First-principles data

| crystal | symmetry | system | measured | theory | result |
|---|---|---|---|---|---|
| Na2Zn2CSe | P4mm | - | - | DFT-PBEsol | me* 0.12 m_e |
| Ta3S5Te | Cm | 2D sheet, 2-layer | - | PBE+D3(BJ) | theoretical bandgap 0.0 eV |
| KNb4O5F | P4/mmm | - | - | DFT-PBEsol | density of states within about 0.4 eV of the Fermi energy 0.237 states/eV per atom |
| TaSiC2 (11-20) surface | R3m | d_slab = 9.6 Å | - | DFT (LDA) | electron work function 4.2 eV |
| Mg3S2Se | P31m | - | - | DFT-PBEsol | formation energy from the elements -1.3 eV atom⁻¹ |
| NbSnS2Se2 | P2/m | N substituting for S, 1 in 8 | - | PBE+D3(BJ) | lattice constant a 5.830 angstrom; lattice constant b 3.553 angstrom; c-axis length 6.478 angstrom; mean dopant–neighbour distance over the 3 closest atoms 2.105 angstrom; volume change per atom -0.926 % |
| CoAgAs4 | R-3m | Ge(As) defect (10-fold site), dopant: Ge, 25% | - | PBE+SOC | density of states within about 0.4 eV of the Fermi energy 0.519 states/eV per atom |
| CaBi2 (0 0 1) surface | Cmcm | d_slab = 4.5 Å | bulk CaBi2 (Cmcm): band gap = 0 eV (a metal, no gap) | revPBE+D3(BJ) | theoretical bandgap 0.0 eV |
| Pt3Rh5 | I4/mmm | - | - | PET-OMAD-S (machine-learned potential) | average volume per atom 14 Å3/atom |
| ordered Si0.5Ge0.5 (1 0 0) surface | Pmma | H-passivated thin film, t = 5.9 Å | - | DFT-PBE | EA 3.2 eV |
| BaAg2SnSe4 | I222 | (010) surface, 3.9 Å film | - | r²SCAN+rVV10 | EA 3.9 eV |
| SbNbS4 | P2/m | 2D sheet, 2-layer | - | PBE+D3(BJ) | density of states within about 0.2 eV of the Fermi energy 0.180 states/eV per atom |